Calculated properties

| Compound | Symmetry | System | expt. | Method | Remark | Result |
|---|---|---|---|---|---|---|
| KTaO2S | P4/mmm | at 10 GPa | - | GLLB-SC | - | theoretical smallest direct gap 2.133 eV |
| β-quartz germanium(IV) oxide | - | pressurized to 3 GPa | GeO2 (P42/mnm) at ambient pressure: volume 9.20 Å³/atom (diffraction) | PBE | - | volume 16.3 A^3/atom |
| ordered In0.5Ga0.5N | P-4m2 | - | - | PBEsol | - | volume 13.3 A^3/atom |
| W2O3S3 | Cmm2 | - | - | r²SCAN+rVV10 | doubtful: it includes the strain energy of another functional's geometry | ΔE_f -1.15 eV per atom |
| ordered AlSe0.75S0.25 | P3m1 | under biaxial strain of -1.5% in the (0001) plane | - | PBE+D3(BJ) | - | average electron effective mass 0.83 mₑ |
| ordered Ga0.5Al0.5N | P3m1 | - | - | PBE | - | theoretical smallest direct gap 2.894 eV |
| TaNb2CN2 | C2/m | - | - | MACE-MPA-0 (machine-learned potential) | - | volume 11.1 A^3/atom |
| NaLaHf2O6 | Amm2 | - | - | PBEsol | - | m_h* (harmonic average over directions) 1.415 mₑ |